Calculated properties

1. antiperovskite Ca3PbO (#221): PBEsol unit-cell parameter a 4.804 angstrom; vs experiment: a = 4.847 Å (diffraction)
2. orthorhombic tridymite (silicon(IV) oxide) (#20): PBEsol unit-cell parameter a 4.982 angstrom, b lattice parameter 8.839 angstrom, unit-cell edge length c 8.312 angstrom, volumetric mass density 2.181 g/cc, average nearest-neighbour interatomic distance 1.615 angstrom, closest atom–atom distance 1.610 angstrom; vs experiment: a = 5.034, b = 8.755, c = 8.212 Å (diffraction, on the paper's own axes), density = 2.26 g/cm³ (α-tridymite)